Benchmark for LiH2PO2 (C2/m)

### Volume
| source | value | notes |
|---|---|---|
| experiment | 12.86 Å³/atom | 293 K, diffraction |
| r2SCAN+D4 | 12.28 Å³/atom | calculated |
| PBE+D4 | 12.44 Å³/atom | calculated |
| rev-vdW-DF2 | 12.84 Å³/atom | calculated |
| PBE+D3(BJ) | 12 Å³/atom | calculated |
| r2SCAN+rVV10 | 12.17 Å³/atom | calculated |